Crystal	Space group	System	Method	Atomic volume [Å^3/atom]	experiment
orthorhombic Ti2CrCN2	Fmm2	under 4 GPa pressure	PBEsol	9.1	-
Ti3NbAl2N2	P3m1	-	PET-MAD-S 1.6 (machine-learned potential)	13.4	-
SrSb2O4	R-3m	-	PET-MAD-S 1.6+D3(BJ) (machine-learned potential)	18.0	-
Cu2HgSiSe2Te2	C2	-	PBEsol	24.8	-
tetragonal Pt5SnSb	P4/mmm	-	optPBE-vdW	18.4	-
cubic Zr6AlSnC2	Fm-3m	-	r2SCAN	18.7	-
rhombohedral MgTi2TaO6	R3	-	CHGNet 0.3.0 (machine-learned potential)	10.8	-
tetragonal Gd4BiSbS4	P4/mmm	-	PBEsol	26.4	-
tetragonal Mn3Pt2Pd5	P4/mmm	-	PBEsol	14.4	-
Ni3P-type Ta3Ge	-	-	PET-MAD-S 1.6 (machine-learned potential)	17.2	-
tetragonal Mg6GaAl	P4/mmm	-	OFR2	19.9	-
rhombohedral CdTe	R3m	-	PBE0-1/3	35.0	CdTe (F-43m): volume = 34.01 Å³/atom (diffraction)
orthorhombic MnFe2CoNi	Fmm2	-1% uniaxial deformation along [010]	PET-OMat-S (machine-learned potential)	11.2	-
AgTiSnS4	Imma	-	PBEsol	20.7	-
orthorhombic TiRu3Al5	Imm2	under 10 GPa pressure	PBEsol	15.6	-
cubic ZrPdAuIn	F-43m	(111) biaxial strain, ε = +2%	r2SCAN	19.1	-
rhombohedral AlGaS3	R3m	-	r2SCAN+rVV10	18.6	-
rhombohedral Ta7Mo	R-3m	-	r2SCAN	17.7	-
rhombohedral Ti3Ag3Pd2	R-3m	-	PBEsol	15.8	-
tetragonal SrLa3Mg4	I41/amd	-	PET-OMat-S (machine-learned potential)	32.5	-
orthorhombic CoPd5	Cmmm	-	LDA	13.6	-
RhAuCd2In2	P4/mmm	-	PBEsol	21.7	-
trigonal B2SbAs	P3m1	-	HSE06	15.7	-
Pb9SnBi2	P4/mmm	-	PET-OMat-S (machine-learned potential)	31.9	-
PoCl2	Fm-3m	-	LDA	27.6	PoCl2 (Pmmm): volume = 23.77 Å³/atom (diffraction)
orthorhombic Ga5AsSe4	Immm	-	PBEsol	19.6	-
corundum-type Mg4Ta2O9	P-3c1	-1.5% biaxial strain in the (0001) plane	r2SCAN	10.5	unstrained Mg4Ta2O9 (P-3c1): volume = 10.82 Å³/atom (diffraction)
tetragonal ZrPtS4	I41md	-	GFN1-xTB (tight binding)	20.6	-
Nb2WTa5	Imm2	-	PBEsol	17.3	-
AgAlS2	P3m1	+1% uniaxial strain along [11-20]	AM05	18.0	unstrained AgAlS2 (P3m1): volume = 18.14 Å³/atom (diffraction)
trigonal PbHg4S5	P3m1	-	PET-OMAD-S (machine-learned potential)	26.9	-
tetragonal Ba2CuNi3P8	P-4m2	-3.6% uniaxial deformation along [110]	PET-MAD-S 1.6 (machine-learned potential)	17.6	-